First-principles data

At the HSE06 level, NaBa2PI2 in P-3m1 shows a calculated band-gap energy of 2.15 eV.
According to r2SCAN, trigonal SrCu2SiS4 in P3121 has a volume per atom of 19.9 Å3/atom.
According to r2SCAN, TlCrGeSeS3 in P21/m has a volume per atom of 23.5 Å3/atom.
According to evGW0 from r2SCAN, rhombohedral SbAsTe3 in R3m has a minimum vertical QP gap in eigenvalue-only self-consistent GW with fixed W (evGW0) of 0.32 eV.
At the r2SCAN level, LiCr4N5 in I4/m shows a mass per unit volume of 5.53 g cm⁻³, a formation energy with respect to competing phases of 66 meV/atom, an E_coh per atom of 4.69 eV per atom and a N(E_F) of 0.41 per eV per atom.
At the r2SCAN level, CaLu2O4 in Pnma shows a volume per atom of 13.1 Å3/atom. Experiment gives it a volume of 13.29 Å³/atom (diffraction).
According to r2SCAN+rVV10, orthorhombic BaLa7SbAs5S2 in Pmma has a net magnetic moment μ of 0.00 Bohr magnetons per atom.
At the r2SCAN level, the (111) surface plane of cubic PtIn in Pm-3m shows a surface energy of 0.85 J m-2.
At the r2SCAN level, tetragonal Co4VN5 in I-4 shows a net magnetic moment μ of 0.00 Bohr magnetons per atom.
At the HSE06 level, Zn3SnPN5 in P21 shows a calculated minimum vertical gap between the valence and conduction bands of 2.87 eV and a calculated band gap including spin-orbit coupling of 2.82 eV.
At the the Bethe-Salpeter equation (on r2SCAN's bands) level, SrCa3N2F2 in P2/c shows an E_b^BSE (lowest singlet exciton) of 0.346 eV, an energy offset ΔE of the lowest optically bright exciton from the lowest singlet state of 40 meV, an energy spacing from the lowest singlet exciton (S_1) to the first nondark one of 40 meV, a total oscillator strength of the lowest bright exciton of 0.37 per nm³, a f_osc (first bright exciton, optimal polarization) of 1.1 per nm³ and a ΔE_ST of 27.7 meV.
At the r2SCAN level, orthorhombic ScPt5Ga2 in Pbam shows a volume per atom of 15.6 Å3/atom.
At the r2SCAN level, the (001) surface of RbBa2Sr2Ca2H5S4 in I4/mmm shows a surface energy of 0.12 J m-2.
At the r2SCAN level, monoclinic Hf2Ta4Os2Rh5Sb5Te2 in C2 shows a mass per unit volume of 11.33 g cm⁻³, a formation energy with respect to competing phases of 77 meV/atom and an E_coh per atom of 5.84 eV per atom.
At the r2SCAN level, Li2MgSiTe3Se in Pc shows a mass per unit volume of 3.78 g cm⁻³, a formation energy with respect to competing phases of 10 meV/atom and an E_coh per atom of 3.21 eV per atom.
According to r2SCAN, tetragonal Ba2Ca2Cu3O8 in I4/mmm has a mass per unit volume of 5.64 g cm⁻³, a formation energy with respect to competing phases of 69 meV/atom, an E_coh per atom of 4.81 eV per atom and a N(E_F) of 0.20 per eV per atom.
According to r2SCAN, with a whole hole, orthorhombic Ti8C2N5 in Immm (element: N, hole: whole) has a N K-edge E_0 (first inflection, FCH) of 397.1 eV, a N K-edge first-peak energy with a full core hole of 399.5 eV, a X-ray absorption cross section at the first maximum of the nitrogen K edge in the full-core-hole approximation of 1.761 Mb and a N K-edge XANES main peak position with a full core hole of 399.5 eV.
At the r2SCAN level, the (103) surface plane of tetragonal CuHg2BS4 in I-4 shows a surface energy of 0.36 J m-2.
At the r2SCAN+rVV10 level, rhombohedral Mg9Zn2O10(OH)F in R-3m shows a smallest separation ΔE_min to the next band for near-edge hole states of 0.00 eV, a m_h* along the lightest direction of 2.00 m_0, an energy separation between the VBM and the opposite-spin valence band edge of 0.00 eV and a splitting between the top two valence bands at the VBM of 0.00 eV.
At the r2SCAN+rVV10 level, BiAs3O6 in P-1 shows a calculated band-gap energy of 3.46 eV.
At the r2SCAN level, rhombohedral RbCu2Ga3O6 in R-3m shows a rigidity modulus of 63 GPa and a Young's modulus of 167 GPa.
According to r2SCAN, hexagonal TaMo2C3 in P63/mmc has a volume per atom of 10.6 Å3/atom.
According to r2SCAN, AgFeCl3 in R-3 has a mass per unit volume of 4.11 g cm⁻³, a formation energy with respect to competing phases of 12 meV/atom and an E_coh per atom of 3.19 eV per atom.
At the r2SCAN+rVV10 level, the (001) surface plane of tetragonal Sr3ZrO5 in P4/mbm shows a surface energy of 0.90 J m-2.
According to r2SCAN, hexagonal WRh3 in P63/mmc has a net magnetic moment μ of 0.00 Bohr magnetons per atom.
According to r2SCAN, the (31-3) surface plane of monoclinic ScAl3N4 in Cm has a surface energy of 1.93 J m-2.
At the r2SCAN level, trigonal Mg3NiNb2O9 in P321 shows a calculated band-gap energy of 2.84 eV.
At the r2SCAN+rVV10 level, hexagonal LaSb (lanthanum monoantimonide) in P63/mmc shows a volume per atom of 42.9 Å3/atom. As measured, LaSb (Fm-3m) has a volume of 34.17 Å³/atom (diffraction).
According to r2SCAN, triclinic Sr12Al14O33 (S12A7) in P1 has a rigidity modulus of 49 GPa and a Young's modulus of 125 GPa.
At the r2SCAN level, CaPd6Ag in P4/mmm shows a mass per unit volume of 10.05 g cm⁻³, a formation energy with respect to competing phases of 37 meV/atom, an E_coh per atom of 3.96 eV per atom and a N(E_F) of 0.93 per eV per atom.
At the r2SCAN level, the (001) surface plane of tetragonal La2CoO4 in I4/mmm shows a surface energy of 1.01 J m-2.
According to r2SCAN, hexagonal CaTi2MoN4 in P63/mmc has a mass per unit volume of 5.67 g cm⁻³, a formation energy with respect to competing phases of 187 meV/atom, an E_coh per atom of 5.86 eV per atom and a N(E_F) of 0.63 per eV per atom.